Simulation summary

HSEsol predicts that HfZrInAl (P4mm) (on the lattice of HfTiInAl) has a theoretical E_gap of 0.00 eV.
PET-MAD-S 1.6 (machine-learned potential) predicts that tetragonal WTi3C4 (I4/mmm, tetragonal) has an average volume per atom of 10.2 Å3/atom.
MS1 predicts that AgCu (I41/amd) has a DOS within ~0.2 eV of EF of 0.281 states/eV per atom and a mean carrier speed at the Fermi energy of 12.24 10⁵ m/s.
GGA-PBEsol gives tetragonal Fe2Co4AlGaC2 (I4/mmm, tetragonal) an isotropic Poisson ratio (VRH) of 0.275, a speed of sound (longitudinal, polycrystalline) of 7.495 km s⁻¹, a S-wave velocity of the polycrystalline material of 4.178 km s⁻¹ and a θD from elastic constants of 642.4 K.
r2SCAN+D3(BJ) predicts that monoclinic TeSe2 (C2/m, monoclinic) has a lowest ω_opt(Γ) (< 0 if imaginary) of -80.97 cm^-1.
GGA-PBEsol gives cubic Ba4As (Pm-3m, cubic) a lowest ω_opt(Γ) (< 0 if imaginary) of 21.63 cm^-1.
GFN1-xTB (tight binding) gives tetragonal ordered Ge0.2Si0.8 (I-4m2, tetragonal) a lowest ω_opt(Γ) (< 0 if imaginary) of 73.98 cm^-1.
HISS predicts that Be2SnSiAs4 (I-4) (+1.6% biaxial strain in the (110) plane) (remark: without LO-TO splitting) has a highest Γ-point phonon frequency of 542 cm^-1.
PBEsol+DMFT predicts that Zr2RuIn (P4/mmm) (on the lattice of Zr2FeIn) has a highest long-lived on-site d-electron moment in the paramagnetic (PM) phase of 0.061 μB, a max. d-shell μ_inst of 1.487 μB and a m*/m_band of 1.031.
r2SCAN meta-GGA predicts that monoclinic ScPO4 (P2_1/c, monoclinic) has an enthalpy of formation of -2.72 eV per atom.
rVV10 predicts that trigonal Ta2MoSe4Te2 (P3m1, trigonal) has a unit-cell edge length a of 3.523 angstrom, a unit cell dimension c of 20.70 angstrom, a mass density of 7.682 g cm⁻³, an average nearest-neighbour interatomic distance of 2.678 angstrom, a shortest Ta nearest-neighbour distance of 2.640 angstrom and a maximum first-shell Ta–neighbour separation r_max of 2.642 angstrom.
GGA-PBEsol gives Ti4ZnInC2 (P-6m2) a theoretical E_gap of 0.00 eV.
r2SCAN meta-GGA predicts that triclinic In2AlGaSe4 (P1, triclinic) has a mean clamped-ion dielectric constant of 8.640 and a direction-averaged n(0) of 2.939.
GAM gives orthorhombic Ca2RhAgGa (Imm2, orthorhombic) a DOS within ~0.2 eV of EF of 0.570 states/eV per atom.
optB86b-vdW gives trigonal ordered WSe1.25Te0.75 (P3m1, trigonal) an electron effective mass of 0.49 m₀.
MACE-MPA-0 (machine-learned potential) gives tetragonal V2Cr3 (I4/mmm, tetragonal) (-0.5% biaxial strain in the (110) plane) a strain energy of 0.701 meV/atom and a ⟨σ∥⟩ (tension positive) of -1.829 GPa.
r2SCAN meta-GGA gives rhombohedral FrYSe2 (R-3m, rhombohedral) (+1.6% uniaxial strain along [11-20]) a theoretical E_gap of 2.21 eV.
DSH predicts that orthorhombic SiS2 (Ibam) has a theoretical minimum direct band gap of 5.173 eV.
DFT-LDA predicts that ZrSe2 (R-3m) has an average volume per atom of 24.7 Å3/atom.
GGA-PBEsol gives orthorhombic MgIn3 (Fmmm, orthorhombic) a DOS within ~0.4 eV of EF of 0.408 states/eV per atom.
r2SCAN+D3(BJ) gives rhombohedral ZrSSe (R-3m, rhombohedral) a mass density of 4.579 g cm⁻³, an average nearest-neighbour interatomic distance of 2.604 angstrom, a unit-cell edge length a of 3.728 angstrom, a unit cell dimension c of 36.55 angstrom and an average Zr-site bond length (6 nearest neighbors) of 2.626 angstrom.
SevenNet-0 (machine-learned potential) gives trigonal Lu5YO9 (P31m, trigonal) a bulk modulus K of 161 GPa.
LDA (VWN) gives orthorhombic Cu2Al (Cmmm, orthorhombic) a DOS within ~0.2 eV of EF of 0.245 states/eV per atom.
BEEF-vdW predicts that HgZn3S2Se2 (Pmm2) (remark: without LO-TO splitting) has a highest Γ-point phonon frequency of 287 cm^-1.
HSE06 hybrid DFT predicts that zinc-blende GaAs (F-43m) (+2.25% shear strain between [001] and [110]) (remark: without LO-TO splitting) has a highest Γ-point phonon frequency of 271 cm^-1. When unstrained GaAs (F-43m) is measured, the highest zone-centre phonon is 268.2 cm⁻¹ (far-infrared ellipsometry).
MACE-MPA-0 (machine-learned potential) predicts that tetragonal PtAu3 (P4/mmm, tetragonal) (on the lattice of NiAu3) has a lowest ω_opt(Γ) (< 0 if imaginary) of 80.54 cm^-1.
r2SCAN meta-GGA predicts that pyrochlore Sc2Si2O7 (Fd-3m, cubic) (at 8 GPa) has a lowest ω_opt(Γ) (< 0 if imaginary) of 65.24 cm^-1.
HSE06 hybrid DFT predicts that tetragonal TaTe4 (P4/mcc, tetragonal) (-0.8% uniaxial strain along [001]) has an average volume per atom of 29.3 Å3/atom. As measured, unstrained TaTe4 (P4cc) has a volume of 28.89 Å³/atom (diffraction).
HSE03 predicts that orthorhombic HfWAu8 (Cmmm, orthorhombic) has a DOS within ~0.2 eV of EF of 0.397 states/eV per atom.
DD-RSH-CAM gives trigonal ordered Sc0.25Al0.75N (P3m1, trigonal) (+1% biaxial strain in the (0001) plane, other dimensions held) a theoretical E_gap of 5.07 eV.
DFT-LDA predicts that Au2SnBr6 (R-3) (at 4 GPa) has a theoretical E_gap of 0.17 eV.
RPA@r2SCAN gives trigonal PdCu2 (P-3m1, trigonal) an enthalpy of formation of -0.07 eV per atom.